CuCrNI (space group R3m) by rev-vdW-DF2 (remark: not the ground state) => atomic volume 17.6 Å³/atom
RuCoSn2 (space group P21), -1% biaxial strain in the (010) plane by GGA-PBE => atomic volume 16.8 Å³/atom
FeOCl-type ZrNI by rVV10 => atomic volume 24.6 Å³/atom
MgPt2In3 (space group R3m) by WC => atomic volume 21.4 Å³/atom
AgSbSe2 (space group #156) by SevenNet-l3i5 (machine-learned potential) => atomic volume 31.4 Å³/atom
WRuSi (space group #216) by r2SCAN+rVV10 => atomic volume 16.2 Å³/atom
Ga2InN3 (space group #164) by GGA-PBEsol => atomic volume 10.5 Å³/atom
WCrGe2Si2 (space group Amm2), +2% biaxial strain in the (001) plane by SevenNet-0 (machine-learned potential) => atomic volume 14.2 Å³/atom
RuCoNi2 (space group #12) by GGA-PBE => atomic volume 11.5 Å³/atom
ilmenite-type MgTiO3 by PET-MAD-S 1.6 (machine-learned potential) => atomic volume 10.2 Å³/atom [experiment: volume = 10.25 Å³/atom (diffraction)]
Cs2HgO2 (space group #139), -1% biaxial strain in the (001) plane by GGA-PBEsol => atomic volume 28.0 Å³/atom [experiment: unstrained Cs2HgO2 (I4/mmm): volume = 27.46 Å³/atom (diffraction)]
HgSiN2 (space group #156) by GGA-PBE => atomic volume 12.7 Å³/atom
In3Al2As3P2 (space group #160) by GGA-PBE => atomic volume 25.8 Å³/atom
TiSi2C3 (space group #156) by SevenNet-0 (machine-learned potential) => atomic volume 11.3 Å³/atom
HfPtSe4 (space group P2/m), -1.5% biaxial strain in the (100) plane by PBE+D3(BJ) => atomic volume 22.0 Å³/atom
BaSrHf2O6 (space group #123), +1.6% uniaxial strain along [100] by GGA-PBEsol => atomic volume 14.2 Å³/atom
InBN2 (space group #35) by rev-vdW-DF2 => atomic volume 14.1 Å³/atom
Sr2OCl2 (space group #65) by GGA-PBE => atomic volume 24.7 Å³/atom
Hg5S2Se2Te (space group #44), Imm2 order with 29% unlike pairs by Stillinger-Weber (force field) => atomic volume 27.9 Å³/atom
Pb4SiIBr3 (space group #215) by PET-OMat-S (machine-learned potential) => atomic volume 42.5 Å³/atom
TiTa2NbO8 (space group Cmmm), at 4 GPa by SevenNet-l3i5 (machine-learned potential) => atomic volume 11.6 Å³/atom
YFe2Si2 (space group #139) by PET-OMat-S (machine-learned potential) => atomic volume 14.9 Å³/atom
LiCa2Mg (space group Fm-3m), -1.5% biaxial strain in the (001) plane by GGA-PBE => atomic volume 31.2 Å³/atom
SnCdO2 (space group Cm) by DFT-LDA => atomic volume 15.3 Å³/atom
PbMgS2 (space group #8) by vdW-DF-cx (remark: doubtful) => atomic volume 23.1 Å³/atom
CdHg2Te3 (space group #44), -1% biaxial strain in the (010) plane by Stillinger-Weber (force field) => atomic volume 33.4 Å³/atom
FeSi-type RuGe, at 1.5 GPa by GGA-PBE => atomic volume 14.5 Å³/atom
Ge2SiN4 (space group #122) by PET-OMAD-S (machine-learned potential) => atomic volume 10.7 Å³/atom
anti-CdI2-type Ta2C by DFT-LDA => atomic volume 13.3 Å³/atom [experiment: volume = 13.77 Å³/atom (293 K, diffraction)]
Sn2GeSi2 (space group #44), +2.4% uniaxial strain along [100] by r²SCAN => atomic volume 26.5 Å³/atom
ScGaAlN3 (space group #107), -3% uniaxial strain along [110] by MACE-MPA-0 (machine-learned potential) => atomic volume 10.1 Å³/atom
W2Mo2S3Te5 (space group #6) by PBE+D3(BJ) => atomic volume 21.9 Å³/atom